| Compound | Symmetry | Functional | Volume per atom [Å³/atom] | measured |
|---|---|---|---|---|
| Sc2PdSi | Amm2 | r2SCAN meta-GGA | 18.6 | - |
| Ti9Te16 | No. 10 | r²SCAN+rVV10 | 26.4 | - |
| YTa2Ru3 | P4/mmm | r2SCAN meta-GGA | 17.2 | - |
| Ga5Au2Ca | No. 71 | r2SCAN meta-GGA | 19.1 | - |
| IrZr2 | No. 140 | r2SCAN meta-GGA | 20.4 | - |
| ScPuI4 | P2/m | r²SCAN+rVV10 | 36.8 | - |
| LaMn4Se8 | R-3m | r²SCAN+rVV10 | 25.4 | - |
| Zr3Sc13 | No. 38 | r2SCAN meta-GGA | 24.6 | - |
| PdRhSc2 | No. 225 | r2SCAN meta-GGA | 17.2 | - |
| SnNiCu2S4 | No. 5 | r2SCAN meta-GGA | 19.1 | - |
| Ba2Ni5Sn4 | C2/m | r2SCAN meta-GGA | 22.4 | - |
| Pd2Pt5B2 | P-1 | r2SCAN meta-GGA | 14.2 | - |
| Cu2PtLa5 | No. 140 | r2SCAN meta-GGA | 27.5 | - |
| AgCa2Sb | No. 123 | r²SCAN+rVV10 | 26.1 | - |
| CuOsZr3 | No. 63 | r2SCAN meta-GGA | 18.6 | - |
| Co4Mn4GeSi3 | No. 6 | r2SCAN meta-GGA | 12.2 | - |
| ScIBr3 | P-1 | r²SCAN+rVV10 | 37.7 | - |
| Rb2PdI6O18 | No. 148 | r2SCAN meta-GGA | 16.0 | - |
| AuPm3O6 | No. 2 | r2SCAN meta-GGA | 14.7 | - |
| Cu2RuO5 | P4mm | r²SCAN+rVV10 | 17.6 | - |
| Pt3PdSr4 | No. 25 | r2SCAN meta-GGA | 26.6 | - |
| Zn10Cu2Mg | No. 69 | r2SCAN meta-GGA | 14.4 | - |
| Zn3K2S4 | No. 72 | r2SCAN meta-GGA | 22.8 | - |
| Rh5Sr2As4 | No. 69 | r2SCAN meta-GGA | 19.1 | - |
| Sr(IO3)2·H2O | C2/c | r2SCAN meta-GGA | 13.9 | volume 13.86 Å³/atom (diffraction) |
| GaZn7Ag4 | No. 164 | r2SCAN meta-GGA | 15.5 | - |
| BiPd6Sb2 | No. 189 | r2SCAN meta-GGA | 17.9 | - |
| Ga2Pd7Hf | No. 139 | r2SCAN meta-GGA | 16.1 | - |
| Mo2Ti4Ge3C3 | No. 15 | r2SCAN meta-GGA | 13.2 | - |
| SrMg6Ag2 | P4/mmm | r2SCAN meta-GGA | 23.9 | - |
| Bi2Ti5As2 | No. 64 | r2SCAN meta-GGA | 19.1 | - |
| PtPd2Ni2Fe2 | No. 12 | r2SCAN meta-GGA | 13.1 | - |